{"compound": "CuHgSi₃As₅", "space_group": "P1, #1", "method": "r²SCAN", "volume per atom [A^3/atom]": 21.9}
{"compound": "BaLa2Be2HfO8", "space_group": "P-3", "method": "HSE", "volume per atom [A^3/atom]": 12.9}
{"compound": "TaFe3", "space_group": "Fm-3m", "method": "r²SCAN", "volume per atom [A^3/atom]": 12.9}
{"compound": "rock-salt InSb", "method": "r²SCAN", "volume per atom [A^3/atom]": 28.2, "expt.": "InSb (F-43m): volume 33.98 Å³/atom (diffraction)"}
{"compound": "Hf3TeSe2S3", "space_group": "Cm", "method": "r²SCAN+rVV10", "volume per atom [A^3/atom]": 25.9}
{"compound": "SrMn₂O₄", "space_group": "Cmmm, #65", "method": "r²SCAN", "volume per atom [A^3/atom]": 12.2}
{"compound": "Fe2In3Sn3O7", "space_group": "R3m", "method": "r²SCAN+rVV10", "volume per atom [A^3/atom]": 16.4}
{"compound": "Na₃SbS₄", "space_group": "I4̄2m, #121", "method": "r²SCAN", "volume per atom [A^3/atom]": 28.6, "expt.": "Na3SbS4 (P-421c): volume 23.39 Å³/atom (diffraction)"}
{"compound": "LiBS₂", "space_group": "Pna2₁, #33", "method": "GGA-PBE", "volume per atom [A^3/atom]": 15.1}
{"compound": "Fe₁₂As₅", "space_group": "R32, #155", "method": "GGA-PBE", "volume per atom [A^3/atom]": 12.5, "expt.": "Fe12As5 (R3): volume 12.74 Å³/atom (diffraction)"}
{"compound": "Ta2WOs3Si3", "space_group": "Ima2", "method": "GGA-PBE", "volume per atom [A^3/atom]": 14.8}
{"compound": "Tl₂TeCl₆", "space_group": "Fm3̄m, #225", "method": "GGA-PBE", "volume per atom [A^3/atom]": 31.2, "expt.": "volume 28.68 Å³/atom (diffraction)"}